crystal  space group  case  method  remark  calculated band gap [eV]  observed
Ca2CdSeO6  R-3  -  HSE06  -  3.22  -
VPtGe  P21/m  +1.5% biaxial strain in the (100) plane  rVV10  -  0.00  -
ordered Sc0.8Ga0.2N  Immm  -  HSE06  -  1.46  -
Mo4W5  P-3m1  +4.5% shear strain between [1-100] and [0001]  optB88-vdW  -  0.00  -
ordered Si0.1Ge0.9  I-4m2  +1.6% uniaxial strain along [110], other dimensions held  HSE06  -  0.78  -
Ca2Sb  P4/nmm  -  r²SCAN  -  0.00  -
PtPd2  P-3m1  +1% biaxial strain in the (0001) plane  HSE12s  -  0.00  -
Ti3VNiZn  Imm2  -  HSEsol  doubtful: it relaxed to a cell whose proportions differ from the given one's by over 8%  0.00  -
NiAs-type aluminum arsenide  -  +2% uniaxial strain along [0001]  WC  -  0.00  unstrained AlAs (sphalerite, F-43m): band gap 2.23 eV (298 K)
Ni5Al3  Im-3m  -  PBEsol+DMFT  -  0.00  -
wurtzite gallium nitride  -  +4.5% shear strain between [0001] and [1-100]  DD-r²SCANH  -  3.41  unstrained GaN (wurtzite, P63mc): band gap 3.5 eV (300 K)
cobalt digermanide  Pnnm  on the lattice of IrGe2  HSE12s  -  0.00  unstrained CoGe2 (phase not stated): band gap 0 eV (metallic, no gap)
TaTiSi2As2  P4mm  on the lattice of TaVSi2As2  MS-PBEl  -  0.00  -
Mg2HgZn3Te6  P3m1  on the lattice of Cd2HgZn3Te6  HSE06  -  1.36  -
Zr2S2SeTe  P3m1  +0.5% biaxial strain in the (0001) plane  HSE06+D3(BJ)  -  0.00  -
MgMoN2  P63/mmc  +2% uniaxial strain along [0001]  vdW-DF-C09  -  0.84  -
ZrTiV2N2  Pm  -  rSCAN  -  0.00  -
magnesium germanium nitride  P63/mmc  on the lattice of FeGeN2  OFR2  -  0.00  MgGeN2 (Pna21): band gap 4.28 eV (film, optical transmittance)
TlCdAsCl6  P312  -  HSE06  -  3.75  -
cubic boron arsenide  -  -  M05-2X  -  3.92  band gap 1.82 eV (zincblende)
Cr3Si-type Nb3Sb  -  at 4 GPa  HSE06  -  0.00  Nb3Sb (A15, Pm-3n) at ambient pressure: band gap 0 eV (a metal, no gap)
YErC4  Cmmm  on the lattice of LaYC4  HSEsol  -  0.00  -
fcc Ir  Fm-3m  -1.6% biaxial strain in the (111) plane  HSEsol  -  0.00  unstrained Ir (Fm-3m): band gap 0 eV (a metal, no gap)
Al3NPAs  P3m1  +2% uniaxial strain along [1-100]  PBEsol  -  0.00  -
CsCuS  Cmcm  +2.4% uniaxial strain along [010]  Hartree-Fock  -  9.17  -
Al2Tl2SSe3  P3m1  -  vdW-DF  doubtful: the gap is so narrow that the bands may be crossed or inverted  0.05  -
ordered BaS0.25Se0.75  P4/mmm  -  HSEsol  -  2.74  -
LiHfRhPb  F-43m  -  DD-r²SCANH  -  1.56  -
SrSb  P63/mmc  -  HSE06  -  0.00  -
Pd2Si3  P63/mmc  +2.4% uniaxial strain along [0001], other dimensions held  HSE06  -  0.00  -
MnVFe10  C2/m  -  PBEsol+DMFT  -  0.00  -
RbCsIn2Se4  P-6m2  on the lattice of RbCsSc2Se4  vdW-DF3-opt2  -  1.14  -